DFT results

We ran MEAM (force field) on CoCu intermetallic in No. 156 and found that its average volume per atom is 11 Å³ per atom. When cubic V3Si ((111) biaxial strain, ε = -0.5%) is calculated with DFT-PBEsol, the average volume per atom is 13 Å³ per atom. When unstrained V3Si (Pm-3n) is measured, the volume is 13.15 Å³/atom (diffraction). When NaHZnSiO4 in No. 19 ((100) biaxial strain, ε = +2.25%) is calculated with DFT-PBEsol, the average volume per atom is 12 Å³ per atom. When wurtzite BN (under 2 GPa) is calculated with PET-MAD-S 1.6 (machine-learned potential), the average volume per atom is 6 Å³ per atom. Measurements on BN (F-43m) at ambient pressure find a volume of 5.91 Å³/atom (diffraction). We ran SevenNet-l3i5 (machine-learned potential) on the calcium lead tin oxide Ca2PbSnO6 in No. 123 and found that its average volume per atom is 14 Å³ per atom. We ran DFT-PBEsol on PbZrO3 in Amm2 (-3% biaxial strain in the (100) plane) and found that its average volume per atom is 14 Å³ per atom. As measured, unstrained PbZrO3 (Amm2) has a volume of 14.36 Å³/atom (diffraction). When the indium gallium aluminum nitride InGaAl2N4 in No. 1 is calculated with DFT-PBEsol, the average volume per atom is 12 Å³ per atom. We ran DFT (LDA) on monoclinic MoTe2 ((001) biaxial strain, ε = -2.4%) and found that its average volume per atom is 25 Å³ per atom. Experiment gives unstrained MoTe2 (P63/mmc) a volume of 24.96 Å³/atom (diffraction). When the cadmium tin oxide CdSnO3 in No. 12 is calculated with DFT-PBEsol, the average volume per atom is 14 Å³ per atom. When bunsenite (NiO) is calculated with DFT-r2SCAN (remark: not the ground state), the average volume per atom is 9 Å³ per atom. In experiments on it, the volume is 9.12 Å³/atom (diffraction). We ran MACE-MPA-0 (machine-learned potential) on TaNbCN in P-6 (-0.75% biaxial strain in the (11-20) plane) and found that its average volume per atom is 12 Å³ per atom. When CaPt2Al9 intermetallic in No. 191 ((0001) biaxial strain, ε = -2%) is calculated with MACE-MPA-0 (machine-learned potential), the average volume per atom is 19 Å³ per atom. We ran revPBE on SiIn in No. 225 and found that its average volume per atom is 23 Å³ per atom. When the cobalt palladium silicide CoPd2Si6 in No. 71 is calculated with PET-OMat-S (machine-learned potential), the average volume per atom is 15 Å³ per atom. We ran rev-vdW-DF2 on SiBr4 in No. 14 (uniaxially strained by -0.75% along [001]) and found that its average volume per atom is 33 Å³ per atom. Experimentally, unstrained SiBr4 (P21/c) has a volume of 33.91 Å³/atom (147 K, diffraction). When the barium zirconium titanium oxide Ba2ZrTiO6 in No. 123 is calculated with DFT-PBE, the average volume per atom is 14 Å³ per atom. When Ru4Ir in P-3m1 (-1.5% uniaxial strain along [0001]) is calculated with CHGNet 0.3.0 (machine-learned potential), the average volume per atom is 14 Å³ per atom. We ran SevenNet-l3i5 (machine-learned potential) on the cerium nickel silicide CeNi4Si in No. 65 ((001) biaxial strain, ε = -0.75%) and found that its average volume per atom is 14 Å³ per atom. We ran PET-OMat-S+D3(BJ) (machine-learned potential) on the yttrium scandium nitride YSc2N3 in No. 164 (uniaxially strained by -2% along [0001]) and found that its average volume per atom is 12 Å³ per atom. We ran Tersoff (force field) on GeSi2 in Cm (+1.5% biaxial strain in the (001) plane) and found that its average volume per atom is 21 Å³ per atom. We ran PBE+U on Li3Fe2SnO6 in P-1 and found that its average volume per atom is 10 Å³ per atom. We ran PET-OMat-S (machine-learned potential) on InGa3Sb4 in Amm2 and found that its average volume per atom is 32 Å³ per atom. When the barium strontium hafnium oxide BaSrHf2O6 in No. 123 (uniaxially strained by +2.4% along [110]) is calculated with DFT-PBEsol, the average volume per atom is 14 Å³ per atom. We ran DFT-PBE on the lithium silver bromide Li4AgBr5 in No. 139 and found that its average volume per atom is 22 Å³ per atom. When YbTiWO6 in P4mm is calculated with DFT-PBEsol, the average volume per atom is 12 Å³ per atom. We ran MACE-MPA-0+D3(BJ) (machine-learned potential) on Ga3InSe2S2 in No. 156 ((10-10) biaxial strain, ε = +3.6%) and found that its average volume per atom is 26 Å³ per atom. We ran PET-OMAD-S (machine-learned potential) on ordered GeTe0.25Se0.75 in No. 160 (under 8 GPa) and found that its average volume per atom is 20 Å³ per atom. We ran PBE+D3(BJ) on cinnabar-type HgSe and found that its average volume per atom is 26 Å³ per atom. In experiments on HgSe (F-43m), the volume is 28.07 Å³/atom (diffraction). We ran DFT-PBEsol on the scandium gallium aluminum nitride Sc3GaAlN5 in No. 107 ((001) biaxial strain, ε = +0.75%) and found that its average volume per atom is 11 Å³ per atom. We ran GFN1-xTB (tight binding) on In3AlN4 in Pm (-0.75% biaxial strain in the (100) plane) and found that its average volume per atom is 16 Å³ per atom. When AlB5P6 in No. 38 (under 3 GPa) is calculated with GFN1-xTB (tight binding), the average volume per atom is 16 Å³ per atom. We ran DFT-PBEsol on TiTaAlC in P-6m2 (at 8 GPa) and found that its average volume per atom is 13 Å³ per atom.